Calculated properties

| Formula | Space group | System | observed | Functional | Remark | ω_max(Γ) [1/cm] |
|---|---|---|---|---|---|---|
| KFeHf2O6 | Amm2 | - | - | MACE-MPA-0 (machine-learned potential) | not the ground state; without LO-TO splitting | 750 |
| Ge2Si | I-4m2 | +2% biaxial strain in the (110) plane | - | rev-vdW-DF2 | without LO-TO splitting | 380 |
| orthorhombic GaAlAsSb | No. 25 | constrained to the GaAlPSb lattice | - | PBEsol | without LO-TO splitting | 364 |
| tetragonal ZrHfO4 | No. 119 | constrained to the ZrTiO4 lattice | - | MACE-MPA-0+D3(BJ) (machine-learned potential) | without LO-TO splitting | 682 |
| 2H-silicon carbide | - | - | SiC (3-layer polytype, F-43m): highest zone-centre phonon 795 cm⁻¹ (Raman) | PBEsol | without LO-TO splitting | 826 |
| cubic perovskite potassium niobate | - | biaxially strained by -2.25% in the (110) plane, cell otherwise fixed | unstrained KNbO3 (cubic, Pm-3m): highest zone-centre phonon 826 cm⁻¹ (710 K, LO3 mode, IR reflectance) | PBE | without LO-TO splitting | 534 |
| C-type lutetium pyrosilicate | - | uniaxial [100] strain of -1.2% | - | PBEsol | without LO-TO splitting | 1107 |
| B4N3As | P-6m2 | - | - | PBE+D3(BJ) | without LO-TO splitting | 1567 |
| Ga3AlAs4 | P3m1 | +3.6% uniaxial strain along [0001], other dimensions held | - | GFN1-xTB (tight binding) | without LO-TO splitting | 299 |
| cubic GaRu2Al | No. 225 | - | - | LDA | without LO-TO splitting | 330 |
| rhombohedral SnSi4C3Ge2 | No. 160 | - | - | PET-MAD-S 1.6 (machine-learned potential) | without LO-TO splitting | 847 |
| hexagonal zinc silicon nitride | No. 187 | - | - | LDA | without LO-TO splitting | 743 |